{"compound": "Cu2HfMnS4", "space_group": "I-42m", "system": "+2% equibiaxial strain in (010)", "method": "LC-ωPBE", "calculated band gap [eV]": 7.52}
{"compound": "Hf2NbGe2", "space_group": "P4/mbm", "method": "PBEsol", "elastic constant C33 [GPa]": 235.0, "elastic constant C44 [GPa]": 119.7, "Poisson's ratio (Hill average)": 0.239, "longitudinal speed of sound in a polycrystal [km/s]": 5.135, "transverse speed of sound in a polycrystal [km/s]": 3.006, "elastic Debye temperature [K]": 381.4}
{"compound": "AlAuS2", "space_group": "I-42d", "method": "PBEsol", "hole mass (harmonic mean over directions) [m_e]": 0.446}
{"compound": "SSn", "space_group": "Imm2", "method": "RPA@r²SCAN", "remark": "doubtful: it includes the strain energy of another functional's geometry", "formation energy [eV per atom]": -0.49, "expt.": "SSn (Pnma): formation enthalpy -101.8 kJ/mol (298 K)"}
{"compound": "Ag5Sr", "space_group": "F-43m", "method": "PET-OMat-S (machine-learned potential)", "shear modulus (Hill average) [GPa]": 14.60, "Young's modulus (Hill average) [GPa]": 40.41, "elastic constant C11 [GPa]": 72.99, "elastic constant C12 [GPa]": 50.31, "elastic constant C44 [GPa]": 17.29, "Poisson's ratio (Hill average)": 0.384}
{"compound": "SnSi2", "space_group": "P6422", "method": "PBEsol", "volume [Å³ per atom]": 20.3}
{"compound": "VCoGe", "space_group": "P4/nmm", "method": "WC", "elastic constant C33 [GPa]": 283.9, "elastic constant C44 [GPa]": 30.33, "Poisson's ratio (Hill average)": 0.353, "longitudinal speed of sound in a polycrystal [km/s]": 5.801, "transverse speed of sound in a polycrystal [km/s]": 2.766, "elastic Debye temperature [K]": 381.8}
{"compound": "AgCl6CoRb2", "space_group": "P-3m1", "method": "r2SCAN", "formation energy [eV per atom]": -1.38}
{"compound": "FeSe2Tl", "space_group": "C2/m", "system": "-2% uniaxial strain parallel to [010]", "method": "r2SCAN", "remark": "not the ground state; doubtful", "volume [Å³ per atom]": 24.4, "expt.": "unstrained FeSe2Tl (C2/m): volume 25.75 Å³/atom (diffraction)"}
{"compound": "double perovskite AgAsCl6Cs2", "system": "in the unit cell of Cs2AgSbCl6", "method": "GW (G0W0@HSE06)", "calculated band gap [eV]": 2.84}
{"compound": "Fe2O9Pb3Ru", "space_group": "P4/mmm", "method": "HSE06", "magnetic moment [μB per atom]": 0.79}
{"compound": "AlN4Ti4", "space_group": "I4/m", "method": "PBEsol", "remark": "without LO-TO splitting", "highest zone-center phonon [cm⁻¹]": 616}